First-principles data

According to HSE06@PBE, BiSb3S6 (#8) has a theoretical band gap of 1.66 eV.

At the HSE06@PBE level, In3GaP2As2 (#8) shows a theoretical band gap of 0.87 eV.

At the DFT (LDA) level, a ScZr3Si4(100) slab (#44) (5.7 Å film) shows a theoretical band gap of 0.00 eV.

At the DFT (LDA) level, MgHgTe2 (R3m) shows a theoretical band gap of 0.23 eV.

According to DFT-PBE, a cotunnite hafnium(IV) oxide(001) slab (#62) (9.8 Å film) has a theoretical band gap of 3.73 eV. Experiment gives bulk HfO2 (amorphous) a band gap of 5.7 eV (electron energy loss spectroscopy).

According to GFN1-xTB (tight binding), Si3Ge (#115) (remark: doubtful: the gap is so narrow that the bands may be crossed or inverted) has a theoretical band gap of 0.14 eV.

According to DFT-PBEsol, a face-centered cubic cobalt metal(110) slab (5.0 Å film) has a theoretical band gap of 0.00 eV. As measured, bulk Co (A1, Fm-3m) has a band gap of 0 eV (metallic, no gap).

At the GLLB-SC level, the (110) surface of 3C-SiC (F-43m) (9.3 Å film, hydrogen-capped) shows a theoretical band gap of 3.48 eV. In the lab, bulk SiC (β, sphalerite, F-43m) shows a band gap of 2.3 eV (298 K).

At the HSE06@PBE level, MgTe (F-43m) shows a theoretical band gap of 3.10 eV. When it is measured, the band gap is 3.5 eV (quoted in the Experimental column of Table 1).

At the DFT-r2SCAN level, a (11-20) surface slab of SrCd2Sb2 (about 9 Å thick, with P for the outermost Sb) shows a theoretical band gap of 0.92 eV.

According to mBJ, Pb2HfTiO6 (R3m) has a theoretical band gap of 3.27 eV.

According to DFT (LDA), the (010) surface of WP2 (Cmc21) (22.4 Å film) has a theoretical band gap of 0.00 eV. In experiments on bulk WP2 (Cmc21), the band gap is 0 eV (a metal, no gap).

At the PW91 level, a 2D sheet of Hf2ZrSe6 shows a theoretical band gap of 0.58 eV.

At the DFT-PBE level, an AuIn4(001) slab (#68) (12.8 Å film) shows a theoretical band gap of 0.00 eV.

At the PBE0@PBE level, a Ca2PbF6(10-10) slab (#164) (10.4 Å film) shows a theoretical band gap of 6.82 eV.

According to DFT-PBE, a HfTa2Nb2C5(010) slab (#8) (8.9 Å film) has a theoretical band gap of 0.00 eV.